{"compound": "Sn4S2SeTe", "space_group": "I-4m2, No. 119", "system": "on the lattice of Ge4S2SeTe", "method": "r2SCAN meta-GGA", "remark": "doubtful", "density of states within about 0.2 eV of the Fermi level [states/eV per atom]": 0.130}
{"compound": "TaMo3S8", "space_group": "P-6m2", "system": "+4.5% uniaxial strain along [0001]", "method": "r2SCAN+D3(BJ)", "lattice constant a [Å]": 3.206, "lattice constant c [Å]": 25.69, "density [g/cm³]": 5.268, "mean distance to the nearest neighbour [Å]": 2.419, "shortest distance from S to its first shell of neighbours [Å]": 2.411, "longest distance from S to its first shell of neighbours [Å]": 2.441}
{"compound": "wurtzite CdS", "observed": "band gap = 2.42 eV", "method": "HSE06@PBE", "theoretical smallest direct gap [eV]": 2.135}
{"compound": "Sn3V2O8", "system": "two-dimensional crystal", "method": "revPBE", "mean electron effective mass [m_e]": 1.41}
{"compound": "NiI2", "system": "sheet", "method": "HSE06 hybrid DFT", "remark": "not the ground state", "ionization energy [eV]": 6.18}
{"compound": "CrNiSb", "space_group": "P-62m", "system": "+1% biaxial strain in the (0001) plane", "method": "DFT (PBEsol)", "volume [Å³/atom]": 15.6}
{"compound": "L12 Ni3Fe", "space_group": "Pm-3m", "observed": "saturation moment per atom = 1.183 μB (magnetic induction)", "method": "rev-vdW-DF2", "net magnetic moment [μB/atom]": 1.17}
{"compound": "Hg2ClI", "space_group": "I4mm", "method": "rev-vdW-DF2", "volume [Å³/atom]": 32.0}
{"compound": "NbNiAl2", "space_group": "Fm-3m", "system": "at 4.5 GPa", "method": "DFT (PBE)", "density of states within about 0.2 eV of the Fermi level [states/eV per atom]": 0.994, "mean Fermi velocity [10⁵ m/s]": 2.822}
{"compound": "orthorhombic Ag2SO4", "system": "-1% biaxial strain in the (100) plane", "method": "DFT (PBEsol)", "hole mass (harmonic mean over directions) [m_e]": 1.174, "energy relative to the unstrained cell [meV/atom]": 0.735, "mean in-plane stress, positive in tension [GPa]": -0.791}
{"compound": "KLaTi2Se6", "space_group": "P4/mmm, No. 123", "method": "PET-OMat-S (machine-learned potential)", "volume [Å³/atom]": 25.5}
{"compound": "Ba2ScRuO6", "space_group": "Fm-3m, No. 225", "method": "SevenNet-0 (machine-learned potential)", "volume [Å³/atom]": 13.9}
{"compound": "B2 CoFe", "space_group": "Pm-3m", "system": "at 10 GPa", "observed": "CoFe (Pm-3m) at ambient pressure: ordered moment = 2.9 μB (for Fe, ordered alloy, neutron diffraction and magnetometer)", "method": "r2SCAN meta-GGA", "density of states within about 0.2 eV of the Fermi level [states/eV per atom]": 0.383, "mean Fermi velocity [10⁵ m/s]": 6.215, "spin polarisation near the Fermi level [%]": -32.33, "largest spin moment on one atom [μB]": 2.973}
{"compound": "ZnCl2", "system": "two-dimensional crystal, -2% biaxial strain in its plane", "method": "r2SCAN+D3(BJ)", "ionization energy [eV]": 7.99}
{"compound": "MoWTe4", "space_group": "P-6m2", "method": "rev-vdW-DF2", "density [g/cm³]": 8.608, "mean distance to the nearest neighbour [Å]": 2.734, "lattice constant a [Å]": 3.535, "lattice constant c [Å]": 14.09, "mean distance from the W site to its 6 nearest neighbours [Å]": 2.737}
{"compound": "Li2ZrSeO6", "space_group": "R3", "method": "PET-OMat-S+D3(BJ) (machine-learned potential)", "shear modulus (Hill average) [GPa]": 89.25, "Young's modulus (Hill average) [GPa]": 220.9, "elastic constant C11 [GPa]": 252.8, "elastic constant C12 [GPa]": 59.50, "elastic constant C13 [GPa]": 98.56, "elastic constant C33 [GPa]": 247.8}